First-principles data

* MnCoCu₂O₄ [I4̄m2, No. 119], +1% (001) biaxial strain: GGA-PBE magnetic moment per atom 0.6 μB per atom
* wurtzite lithium bromide: GGA-PBEsol density ρ 2.945 g/cm^3, average nearest-neighbor distance ⟨d_NN⟩ 2.514 Å, a 4.134 Å, c 6.616 Å, avg. NN distance at the Br site (4 neighbors) 2.515 Å; vs measured: LiBr (Fm-3m): density = 3464 kg/m³ (298 K)
* Ge₂Si [Imm2, No. 44], pressure: 8 GPa: DFT-LDA (remark: doubtful) electron effective mass m* 0.24 m_0
* MnC₂O₆ [P2₁/c, No. 14], +1.2% (001) biaxial strain: r2SCAN+D3(BJ) distance from oxygen to the furthest atom in its first coordination sphere 1.299 Å, lattice strain perpendicular to the (001) planes -1.079 %
* VInS₂Se₂ [Cm, No. 8], [001] axis strained uniaxially by +2.25%: PBE+D3(BJ) theoretical VBM–CBM gap 0.0 eV
* Si4GeSn3 [Cm]: GGA-PBEsol atomic volume 25 Å3/atom
* Hf2Nb2TiC5 [I4mm], at 8 GPa: SCAN atomic volume 11 Å3/atom
* MnAu [Pm3̄m, No. 221]: WC (remark: not the ground state) density of electronic states g(E) within roughly 0.2 eV on either side of the Fermi level 0.598 states/eV per atom, mean carrier speed at the Fermi energy 6.189 10⁵ m/s, spin polarisation near the Fermi level -47.18 %, max. atomic spin moment m_s 3.878 μB; vs measured: MnAu (CsCl type, tetragonally distorted at room temperature, P4/mmm): ordered moment = 4.6 μB (for Mn, extrapolated to 0 K)
* BAl₂N₃ [P3m1, No. 156]: r²SCAN static k value 11
* half-Heusler SnAuSc, [001] axis strained uniaxially by +1.5%: RPBE (remark: without LO-TO splitting) highest Γ-point phonon frequency 190 cm⁻¹
* NiPt₃GeSi₃ [Pm, No. 6]: r²SCAN avg. NN distance at the Ni site (10 neighbors) 2.596 Å
* phenacite-type trigermanium tetranitride: GGA-PBE static k value 10; vs measured: Ge3N4 (phase not stated): static permittivity = 6.5 (film)
* AlGa₂PAs₂ [P3m1, No. 156], +1% (0001) biaxial strain: r2SCAN+D3(BJ)-ATM (remark: without LO-TO splitting) highest Γ-point phonon frequency 435 cm⁻¹
* K2NiF4-type distrontium titanate, pressure: 2 GPa: GGA-PBEsol theoretical VBM–CBM gap 2.0 eV; vs measured: Sr2TiO4 (Ruddlesden-Popper n=1 layered perovskite, tetragonal, I4/mmm) at ambient pressure: band gap = 3.33 eV (powder, UV-Vis diffuse reflectance)
* fcc nickel: GGA-PBEsol density of electronic states g(E) within roughly 0.2 eV on either side of the Fermi level 1.663 states/eV per atom, mean carrier speed at the Fermi energy 2.838 10⁵ m/s, spin polarisation near the Fermi level -79.33 %, Voigt–Reuss–Hill shear modulus 106.6 GPa, Young's modulus (Voigt–Reuss–Hill average) 276.5 GPa, elastic stiffness constant C11 315.9 GPa; vs measured: shear modulus = 76 GPa (fcc), Young's modulus = 214 GPa (fcc), C11 = 246.5 GPa (single crystal, 293 K, adiabatic)
* Al₃CuNiCo [Amm2, No. 38]: PET-MAD-S 1.6 (machine-learned potential) atomic volume 12 Å3/atom
* NiAs-type manganese monotelluride, uniaxial strain ∥ [0001]: -4.5%, transverse dimensions constant: DFT-LDA magnetic moment per atom 0.0 μB per atom
* Pb₂Si₂CGe₃ [Pm, No. 6]: SevenNet-0 (machine-learned potential) lowest ω_opt(Γ) (< 0 if imaginary) 35.97 cm⁻¹
* Ta₂Se₅ [Cmmm, No. 65]: SevenNet-l3i5 (machine-learned potential) atomic volume 29 Å3/atom
* W3CP2 [R32]: BLYP atomic volume 14 Å3/atom
* InCuAgRu [Pmmm, No. 47]: SevenNet-0 (machine-learned potential) lowest ω_opt(Γ) (< 0 if imaginary) 99.44 cm⁻¹
* scandium orthotantalate [Cmc2₁, No. 36], pressure: 5 GPa: GGA-PBE (remark: doubtful) orientationally averaged effective hole mass (harmonic average) 2.614 m_0
* BiLaBaH₈ [C2, No. 5]: MACE-MPA-0 (machine-learned potential) atomic volume 14 Å3/atom
* RuHfSr₂O₆ [I4/m, No. 87]: GGA-PBEsol density of electronic states g(E) within roughly 0.2 eV on either side of the Fermi level 0.281 states/eV per atom, spin polarisation near the Fermi level -95.23 %, max. atomic spin moment m_s 1.384 μB
* Zn₃Cd₃S₄Se₂ [P3m1, No. 156]: GGA-PBE orientationally averaged effective hole mass (harmonic average) 0.396 m_0
* Mo₂TaTi [Pmmm, No. 47]: LAK density of electronic states g(E) within roughly 0.2 eV on either side of the Fermi level 1.053 states/eV per atom, mean carrier speed at the Fermi energy 4.993 10⁵ m/s
* PtSnS₂Se₂ [P3m1, No. 156]: PBE+D3(BJ) (remark: doubtful: the gap is so narrow that the bands may be crossed or inverted) theoretical VBM–CBM gap 0.1 eV
* CuRbH₂O₂ [C2, No. 5]: MACE-MPA-0+D3(BJ) (machine-learned potential) lowest ω_opt(Γ) (< 0 if imaginary) -81.63 cm⁻¹
* L12 Pb₃La: GGA-PBE longitudinal wave velocity of the polycrystalline aggregate 2.707 km s⁻¹, aggregate shear-wave velocity V_S 1.423 km s⁻¹, Θ_D (elastic) 151.1 K
* ordered Mg₀.₆Zn₀.₄S [Immm, No. 71], uniaxial strain ∥ [010]: -3%, transverse dimensions constant: GGA-PBEsol electron effective mass m* 0.30 m_0
* Mo3C2 [Pnma], on the lattice of Cr3C2: GGA-PBE density of electronic states g(E) within roughly 0.4 eV on either side of the Fermi level 0.372 states/eV per atom
* Sn₃HfSe₈ [Cmmm, No. 65], pressure: 1.5 GPa: GGA-PBEsol density of electronic states g(E) within roughly 0.4 eV on either side of the Fermi level 0.350 states/eV per atom